First-principles data

crystal & symmetry & case & expt. & theory & remark & result \\
\hline
LuAgSn & P31m & Bi atom occupying a Sn lattice site (BiSn) (next to 3 Ag and 6 Lu), sublattice concentration 1/9 & - & DFT-HSE06 & - & N(E) within ~0.4 eV of E_F 0.182 states/eV per atom \\
BaSrPt & F-43m & Co atom occupying a Pt lattice site (CoPt), sublattice concentration 1/8 & - & DFT-PBEsol & - & ΔE_sub 3.06 eV \\
NaAu3TiTe4 & P-43m & As atom occupying a Te lattice site (AsTe), sublattice concentration 1/16 & - & PET-OMat-S (machine-learned potential) & - & ΔE_sub 0.46 eV \\
Pd5BiAs & P4/mmm & neutral Bi-on-As antisite (BiAs), periodic cell with 28 atoms & - & v2-sregTM & - & N(E) within ~0.4 eV of E_F 0.525 states/eV per atom \\
InGa3Se3S & - & sheet & - & DFT-r2SCAN & - & a 3.784 Å; unit cell dimension b 6.565 Å; thickness t measured between outermost atomic centres 5.076 Å \\
InAl3As3Sb & P3m1 & (11-20) face, thickness t = 6.2 Å & - & DFT (LDA) & - & ionization energy 5.29 eV \\
LiCaAs & - & (001) surface slab, approximately 8 Å thick, with Sr on the outermost Ca sites & - & DFT-HSE06 & - & ionization energy 2.26 eV \\
K2SnI6 & P21/c & - & - & DFT-r2SCAN & - & electron band mass 0.69 mₑ \\
MgZn3O4 & P21/m & N atom occupying an O lattice site (NO) (next to 3 Mg and 3 Zn), sublattice concentration 1/16 & Mg0.25Zn0.75O (alloy, wurtzite, P63mc): band gap 3.8 eV (film, 300 K, optical absorption) & DFT-PBEsol & - & computed largest gap near E_F 1.130 eV; computed HOMO-LUMO gap 0.000 eV \\
Sb2Se2Te & R3m & P substituting for Sb (next to 3 Se and 3 Te), 1 in 14 & - & HSE06+D3(BJ) & doubtful: it includes the strain energy of another functional's geometry & ΔE_sub 0.90 eV \\
MnCr2O8 & P-3 & - & - & rVV10 & - & electron band mass 1.57 mₑ \\
Ti4Ru2NiAl9 & P4mm & neutral Ti vacancy (VTi) (site 4 of 4), periodic cell with 32 atoms & - & DFT-PBEsol & - & N(E) within ~0.4 eV of E_F 0.655 states/eV per atom \\
BaSe2S & P-421m & (100) face, thickness t = 7.1 Å & - & mTASK & - & computed band gap 2.30 eV \\
Sc2Ru4GaAl & P4/mmm & neutral Ga-on-Al antisite, 32-atom cell, from the pure elements & - & PET-OMat-S (machine-learned potential) & - & formation energy E_f 0.56 eV \\
Ba2Nb13ZnO18 & Fmm2 & - & - & DFT-r2SCAN & - & a 8.324 Å; unit cell dimension b 8.443 Å; cell parameter along the c axis 24.92 Å \\
BaSrCo4O6 & C2/m & - & - & r2SCAN+rVV10 & doubtful: the cells may differ in a second way, such as a distortion that only some of them made, so their differences needn't come from the stated change & computed band gap 0.23 eV \\